Computed values

## Ca4Sn2N, film, in (001) orientation,, about 7 Å thick (on the ordered crystal's own axes), with Cd for the outermost Ca
LDA results
workfunction: 4.69 eV

## ZrRhPdAl [I-4m2, #119]
AM05 results
D(E) averaged from about 0.2 eV below to about 0.2 eV above E_F: 0.464 states/eV per atom
mean Fermi velocity ⟨v_F⟩: 2.410 10⁵ m/s

## Cs2PbCrCl6 [I4/m, #87], Sn_Pb, 1 in 4
PBEsol results
lattice parameter a: 7.432 Å
lattice constant c: 10.48 Å
mean dopant-site bond length (CN = 6): 2.782 Å
relative change in volume per atom: -0.660 %

## MgPb6S7 [P-1, #2], P_S (site 4 of 4), 1 in 14
PBEsol results
ΔE_sub: 2.00 eV

## LuF3 [Pm-3m, #221], neutral F_i, 32-atom cell
r2SCAN+D3(BJ) results
total spin magnetic moment of the cell: 1 Bohr magnetons
highest spin moment of any atom: 0.482 Bohr magnetons

## TiRu2IrCo4 [C2/m, #12], Fe_Co (site 1 of 3), 1 in 16
r2SCAN results
remark: doubtful: the cells may be in different spin or electronic states, so their differences needn't come from the stated change
D(E) averaged from about 0.4 eV below to about 0.4 eV above E_F: 0.913 states/eV per atom
total spin magnetic moment of the cell: 30.94 Bohr magnetons

## Ni3AuC [Pm-3m]
PBEsol results
D(E) averaged from about 0.4 eV below to about 0.4 eV above E_F: 0.905 states/eV per atom
spin polarisation in the vicinity of the Fermi level: -8.53 %
highest spin moment of any atom: 0.158 Bohr magnetons

## Li4ZnN2 [R-3m], (11-20) surface, 7.2 Å film
PBEsol results
IP: 3.86 eV

## In3GaN4 [P-4m2, #115]
HSE06 results
theoretical max. energy gap near E_F: 0.870 eV
theoretical highest occupied to lowest unoccupied eigenvalue gap: 0.870 eV

## Pd2GeO6, N_O (next to 2 Ge and 1 Pd) in a sheet, 1 in 30
PBEsol results
remark: doubtful
IP: 7.73 eV

## Ti5AuIn4 [P4/mmm, #123], neutral In_Ti (site 2 of 3), 40-atom cell, from the pure elements
optPBE-vdW results
remark: doubtful: it includes the strain energy of another functional's geometry
defect formation energy: 1.08 eV

## SnGeSe2 [P21/c, #14], 2D sheet, 1 layer
r2SCAN results
average electron effective mass: 0.24 m_e

## CsKLiAlH6 [F-43m, #216]
AM05 results
polycrystalline shear wave velocity: 2.536 km/s
Debye temperature derived from elastic moduli: 352.6 K

## Y8Ge5S [I-4, #82], neutral V_Ge (site 2 of 2), 28-atom cell, from the pure elements
r2SCAN results
defect formation energy: 3.26 eV

## InSnBr3 [R3c], (11-20) surface, 8.0 Å film
HISS results
IP: 6.32 eV

## Pd6ZnBi [P4/mmm, #123]
PBEsol results
D(E) averaged from about 0.4 eV below to about 0.4 eV above E_F: 0.662 states/eV per atom

## Ta5VN10 [Amm2, #38]
PBEsol results
remark: doubtful: the gap is so narrow that the bands may be inverted
average electron effective mass: 0.44 m_e

## SrTiF5 [C2/c, #15], Pb_Ti, 1 in 4
HSE06 results
remark: doubtful: the run may have ended in a false, metastable or unconverged electronic or spin state
theoretical highest occupied to lowest unoccupied eigenvalue gap: 0.124 eV

## Ag2HgSnTe4 [I-42m, #121], Li_Hg, 1 in 4
r2SCAN results
lattice parameter a: 6.490 Å
lattice constant c: 12.78 Å
mean dopant-site bond length (CN = 4): 2.788 Å
relative change in volume per atom: -1.329 %

## Co2Cu2Al [R-3m], Si substituting for Al, 1 in 7
r2SCAN results
remark: doubtful: a missing or small moment may come from starting with too little spin, or none
lattice parameter a: 2.556 Å
lattice constant c: 29.71 Å
mean dopant-site bond length (CN = 12): 2.457 Å
relative change in volume per atom: -0.520 %

## EuCdSn [P63mc, #186], (10-10) surface plane, 8.5 Å film
r2SCAN results
workfunction: 4.43 eV

## Bi4Si3O12 [I-43d, #220], Co_Si, 1 in 6
GW (G₀W₀@r2SCAN) results
remark: doubtful
theoretical max. energy gap near E_F: 2.849 eV
expt.: undoped Bi4Si3O12 (I-43d): optical gap 4.35 eV (single crystal, transmission cut-off wavelength)

## Mg3HgZn2Te6 [P3m1, #156], neutral Mg_Te (site 4 of 6), 36-atom cell
PBEsol+D3 results
theoretical max. energy gap near E_F: 0.447 eV
theoretical highest occupied to lowest unoccupied eigenvalue gap: 0.000 eV

## MgZn4Se5 [I-4, #82]
HSE06 results
theoretical band gap: 2.58 eV

## MgPd2Zn [Immm]
PBEsol results
lattice parameter a: 4.106 Å
b-axis lattice constant: 4.125 Å
lattice constant c: 6.837 Å
mass per unit volume: 8.677 g cm⁻³
⟨d_NN⟩: 2.670 Å
average distance between Pd and its 12 nearest neighbours: 2.753 Å

## MgRh2Ni [I-4m2, #119]
LDA results
theoretical band gap: 0.00 eV

## CaNi2Cu4 [I4/mmm, #139]
HSE12 results
D(E) averaged from about 0.2 eV below to about 0.2 eV above E_F: 0.281 states/eV per atom

## Sc3SiC [Pm-3m, #221], neutral Si_C, 35-atom cell, from the pure elements
PET-OMAD-S (machine-learned potential) results
defect formation energy: 3.94 eV

## MgCdSSe [Pm, #6], (010) surface plane, 10.4 Å film
LDA results
IP: 6.13 eV

## In2AlP3 [P21, #4], neutral V_In (site 1 of 2), 24-atom cell
r2SCAN results
remark: doubtful
total spin magnetic moment of the cell: 0.997 Bohr magnetons

## Sr3Cd2P4 [C2/m, #12]
r2SCAN results
min. internuclear distance: 2.264 Å

## CuC4N2H4Cl2 [C2/m]
HISS results
remark: doubtful
hole eff. mass (directional harmonic avg.): 1.391 m_e